Simulation summary

CHGNet 0.3.0 (machine-learned potential) run on wurtzite CdO in P63mc, no. 186 finished: bulk modulus = 93 GPa; vs measured: CdO (Fm-3m): bulk modulus = 150 GPa (powder, high-pressure X-ray diffraction)
DFT-LDA run on tetragonal PbO (remark: without LO-TO splitting) finished: highest zone-center phonon = 420 cm⁻¹
rev-vdW-DF2 run on Ge2Al2Te5 in P-3m1, no. 164, -2.4% biaxial strain in the (0001) plane finished: strain normal to the (0001) plane = 1.882 %
DFT (PBEsol) run on TlGaTe2 in R-3m finished: lowest optical phonon at the zone centre (negative if imaginary) = 54.38 cm⁻¹